Compound & Symmetry & Case & Theory & Atomic volume [Å³ per atom] & measured \\
\hline
NiWTi$_{2}$ & Fm-3m, #225 & - & HSE & 14 & - \\
CdHg$_{2}$SeTe$_{2}$ & Imm2, #44 & P = 3 GPa & r²SCAN+rVV10+SOC & 31 & - \\
RbAg2RhF6 & R-3 & -0.8% biaxial strain in the (11-20) plane & GGA-PBEsol & 16 & - \\
Cd$_{4}$Se$_{3}$Te & R3m, #160 & - & HISS+SOC & 30 & - \\
SrCuZn & P4/nmm & - & r²SCAN & 23 & - \\
K2TeBr4I2 & I4/m & +3% biaxial strain in the (001) plane & r²SCAN & 39 & - \\
Al5P2AsSb2 & I-4m2 & - & r²SCAN+SOC & 24 & - \\
Ca$_{2}$RbO$_{6}$At & R-3, #148 & - & PET-MAD-S 1.6 (machine-learned potential) & 17 & - \\
AgNaF$_{2}$ & P2$_{1}$/m, #11 & uniaxially strained by +2% along [100] & r²SCAN & 13 & - \\
Rb$_{2}$KInBr$_{4}$ & P2/m, monoclinic & - & PET-OMat-S (machine-learned potential) & 40 & - \\
NiLa$_{2}$P$_{2}$ & I4/mmm, #139 & -1.5% isotropic strain within the (100) plane & r²SCAN & 24 & - \\
NbInTlRbTe$_{4}$ & I222, #23 & - & PET-OMat-S (machine-learned potential) & 39 & - \\
ScAsO$_{4}$ & Cmmm, #65 & - & r²SCAN & 11 & - \\
SnBa$_{4}$SiTe$_{8}$ & Pm, #6 & - & MACE-MPA-0 (machine-learned potential) & 40 & - \\
WSrMg$_{2}$O$_{6}$ & C2/m, #12 & - & r²SCAN & 13 & - \\
3R-NbS2 & R3m & +1% biaxial strain in the (0001) plane & optB88-vdW & 20 & - \\
In$_{3}$Ni$_{2}$ & P-3m1, #164 & +2% isotropic strain within the (11-20) plane & r²SCAN & 18 & unstrained In3Ni2 (P-3m1): volume = 17.65 Å³/atom (diffraction) \\
ZnPb$_{4}$S$_{3}$Se$_{2}$ & R3m, #160 & - & AM05 & 25 & - \\
1T-WS2 & P-3m1 & - & GFN1-xTB (tight binding) & 16 & WS2 (R3m): volume = 17.74 Å³/atom (diffraction) \\
TaTl$_{2}$NaO$_{4}$ & Cm, #8 & - & SevenNet-l3i5 (machine-learned potential) & 20 & - \\
AgSbF$_{6}$ & R-3, #148 & P = 3 GPa & HSE & 15 & AgSbF6 (Ia-3) at ambient pressure: volume = 14.93 Å³/atom (diffraction) \\
V$_{2}$TaC$_{2}$ & R-3m, #166 & - & GGA-PBEsol & 11 & - \\
Sr$_{4}$SeTe$_{3}$ & Cmmm, #65 & - & WC & 35 & - \\
CdBe$_{3}$Te$_{4}$ & P-43m, #215 & - & GGA-PBEsol & 25 & - \\
PbSr$_{2}$BaSb$_{2}$O & I4mm, #107 & - & SevenNet-0 (machine-learned potential) & 32 & - \\
Ir$_{3}$Rb$_{2}$CsSe$_{6}$ & Cm, #8 & - & r²SCAN & 25 & - \\
Ru$_{2}$LaSiAs & I4mm, #107 & -1% isotropic strain within the (001) plane & r²SCAN & 18 & - \\
BSiGeP & Cc & - & WC & 16 & - \\
Hf2AlSi2 & Immm & -0.8% biaxial strain in the (010) plane & GGA-PBEsol & 16 & - \\
TiSiO4 & I-4 & +3% biaxial strain in the (001) plane & MS-B86bl & 21 & - \\
Hg$_{4}$Ce$_{3}$Sr & Im-3m, #229 & - & PET-OMat-S (machine-learned potential) & 30 & - \\
PbLiSeI & R3m, #160 & - & rMS-RPBEl & 30 & - \\